DFT results

When Cd2GaBiO6 in R3 is calculated with r²SCAN, the cell volume per atom is 12.2 A^3/atom.

We ran r²SCAN on beta-Nb2C and found that its cell volume per atom is 14.0 A^3/atom.

We ran GGA-PBEsol on Ti2InB2 in Cmmm, #65 and found that its cell volume per atom is 12.3 A^3/atom.

We ran HSEsol on AgNi5 in Pmmm (remark: doubtful: the cell isn't fully relaxed) and found that its cell volume per atom is 12.1 A^3/atom.

We ran mBEEF on zinc-blende BeSe in F-43m, #216 and found that its cell volume per atom is 17.1 A^3/atom.

When BaIn2TeSe3 in C2, #5 (-2% biaxial strain in the (100) plane) is calculated with GGA-PBEsol, the cell volume per atom is 31.0 A^3/atom.

We ran r2SCAN+SOC on Ru2CuAl9 in P-3m1, #164 and found that its cell volume per atom is 14.3 A^3/atom.

When stannite Cu2ZnSiTe4 in I-42m, #121 (+1.5% uniaxial strain along [110]) is calculated with B3LYP, the cell volume per atom is 28.6 A^3/atom.

We ran PET-OMat-S (machine-learned potential) on FeRu2Al in R-3m, #166 and found that its cell volume per atom is 13.3 A^3/atom.

When Hf2PdAl3 in R-3m, #166 is calculated with HSE, the cell volume per atom is 17.0 A^3/atom.

When PdZnIn4 in P4/mmm, #123 is calculated with GGA-PBEsol, the cell volume per atom is 21.9 A^3/atom.

In experiments on Sc2Si2O7 (C2/m), the volume is 11.47 Å³/atom (diffraction). We ran r²SCAN on thortveitite (Sc2Si2O7) and found that its cell volume per atom is 11.5 A^3/atom.

We ran optB86b-vdW on Ba2NbO4 in I4/mmm, #139 and found that its cell volume per atom is 16.1 A^3/atom.

In experiments on BaSe2 (C2/c), the volume is 33.10 Å³/atom (diffraction). When BaSe2 in C2/c, #15 is calculated with vdW-DF3-opt2, the cell volume per atom is 32.7 A^3/atom.

When Ga2SiSe in I-42d, #122 (-1% biaxial strain in the (100) plane) is calculated with GGA-PBEsol, the cell volume per atom is 22.7 A^3/atom.

We ran GFN1-xTB (tight binding) on zinc-blende Si0.5Ge0.5 (at 4.5 GPa) and found that its cell volume per atom is 22.0 A^3/atom.